At the WC level, a neutral S vacancy in Li₃TaSSe₃ [R3m] (32-atom supercell, elemental reference states) (remark: doubtful: it includes the strain energy of another functional's geometry) shows a defect formation enthalpy ΔHf of 4.08 eV. According to MACE-MPA-0 (machine-learned potential), Cd₆SSe₂Te₃ [Cm] has a bulk modulus B of 37 GPa. At the HSE level, the (101̄0) face of Y₃Au₅ [P6̄2m] (t_film = 12.6 Å) shows a calculated Eg of 0.00 eV. According to MN15-L, PtBiAs [P213] (remark: doubtful) has a reflectivity at 589 nm of 60.84 %, a 589 nm refractive index of 4.141 and an imaginary part of the refractive index at 589 nm of 3.983. At the LDA level, the (001) face of ScSeS [C2/m] (t_film = 15.1 Å) shows a valence band maximum below the vacuum level of 5.11 eV. According to r²SCAN, the (001) face of PbAl₂TiO₆ [C2/c] (t_film = 8.3 Å) has a valence band maximum below the vacuum level of 6.05 eV. At the r²SCAN level, the (001) surface of La2AgAs [Cmcm] (8.8 Å film) shows a density of states within about 0.2 eV of the Fermi energy of 0.689 states/eV per atom. At the r²SCAN level, neutral Al on the P site (site 2 of 2) in ordered AlP₀.₆Sb₀.₄ [Imm2] (50-atom supercell, elemental reference states) shows a defect formation enthalpy ΔHf of 4.00 eV. According to optB86b-vdW, Ir substituting for Cd in Cu2CdSnTe4 [I-42m] (1 in 4) (remark: doubtful: it includes the strain energy of another functional's geometry) has an energy of substitution of 1.89 eV. According to HSE, the (100) face of potassium tin tribromide [Cmcm] (t_film = 4.3 Å) has an electron affinity (EA) of 2.35 eV. At the r²SCAN level, a Sc atom occupying a Hf lattice site in HfMoFe₄ [F4̄3m] (substituted fraction x = 1/4) (remark: doubtful) shows a net μ_spin per cell of 37.09 μB. At the r²SCAN level, Ti₅Mo₃N₄ [Pmm2] shows a density of states within about 0.4 eV of the Fermi energy of 0.608 states/eV per atom. At the r2SCAN+D3(BJ) level, a sheet of ZrSeHI [R3m] (3 layers) shows a distance between the outermost atomic planes of 18.17 angstrom and an avg. interlayer spacing of 7.175 angstrom. At the HISS level, the (110) face of CaScHf₂N₄ [Imma] (t_film = 11.4 Å) shows a calculated Eg of 0.00 eV. According to GGA-PBEsol, MgLi₂SiSTe₃ [Cm] has a Hill shear modulus of 11.82 GPa, a VRH Young's modulus of 31.63 GPa, a maximum phonon frequency at Γ (simulation cell) of 462.9 cm⁻¹, a Hill-averaged Poisson ratio of 0.338, a vL (polycrystal) of 3.605 km/s and an isotropic aggregate VS of 1.783 km/s. At the r2SCAN+SOC level, the (11-20) surface of BaSr2Mg2In2 [R-3m] (10.4 Å film) shows an electron work function of 3.07 eV. At the rVV10 level, RbO₈ [P4/mmm] shows a density of states within about 0.4 eV of the Fermi energy of 0.447 states/eV per atom. At the HSE level, GeSi2 [Pmna] shows a calculated Eg^dir of 1.079 eV. At the sX-LDA level, the (100) face of RbSrCl₂Br [P4/mbm] (t_film = 11.4 Å) shows a valence band maximum below the vacuum level of 7.55 eV. At the r²SCAN level, a slab model of the (001) surface of CaIn₂Ir₄Ge₄ (thickness: approx. 13 Å, indexing: ordered cell, substitution: Sn for outermost Ge) shows an electron work function of 4.74 eV. According to PBEsol+U, LiZn₂GaSe₄ [I4̄2m] has an average electron effective mass of 0.16 mₑ. At the r²SCAN level, Si substituting for Ge (3-fold site) in La2Pt2Ge3 [P21/m] (1 in 12) shows an energy of substitution of 0.03 eV. In experiments on LaLuO3 (Pnma), the optical gap is 5.6 eV (at an unstated temperature, on a single crystal). At the HSE level, lanthanum lutetium oxide [P3m1] shows a calculated Eg of 5.66 eV. At the mBEEF level, a sheet of CaBi2O4 [R-3m] (1 layer) shows a hole effective mass (harmonic mean over directions) of 1.094 mₑ. At the TASK level, a F atom occupying a N lattice site (next to 2 Hf, 3 Nb and 1 Zr) in HfZrNb₂N₄ [C2/m] (12.5% F substitution) shows a density of states within about 0.4 eV of the Fermi energy of 0.282 states/eV per atom. According to r²SCAN, a Sn atom occupying a Zn lattice site in stannite Cu₂ZnGeTe₄ (substituted fraction x = 1/4) has a cell length a of 6.102 angstrom, a c-axis length of 12.04 angstrom, a mean distance between the dopant and its 4 nearest neighbours of 2.931 angstrom and a lattice volume change on a per-atom basis of 2.923 %. According to r²SCAN, the (112̄0) face of V₄AuAlC₂ [P6̄m2] (t_film = 4.3 Å) has an electron work function of 4.25 eV. According to r2SCAN+D3(BJ), NbSn₂Se₃S₃ [Cm] has a mean S–neighbor distance (3 nearest neighbors) of 2.552 angstrom and a mean Se–neighbor distance (3 nearest neighbors) of 2.687 angstrom. At the HSE level, a neutral O vacancy (site 1 of 4) in σ-dinickel diphosphate (supercell of 44 atoms) (remark: not the ground state) shows a calculated largest spacing between adjacent energy levels near the Fermi level of 4.716 eV, a calculated occupied-unoccupied gap of 4.716 eV, a net μ_spin per cell of 16 μB and a largest atomic spin magnetic moment of 1.782 μB. At the HSE level, the (111) face of Ti₂Rh₆B [Fm3̄m] (t_film = 9.0 Å) shows an electron work function of 5.18 eV. According to r²SCAN, a neutral Cl vacancy (next to 1 Mn) in Cs₂CuMnCl₆ [I4/mmm] (supercell of 30 atoms) has an average outward breathing displacement of the defect's nearest neighbours of 0.194 angstrom and a maximum host-atom displacement of 0.241 angstrom. At the PET-OMAD-S (machine-learned potential) level, a Pb atom occupying an Al lattice site (site 3 of 4) in Al₄Hf₂ZrC₆ [R3m] (substituted fraction x = 1/16) shows an energy of substitution of 3.68 eV.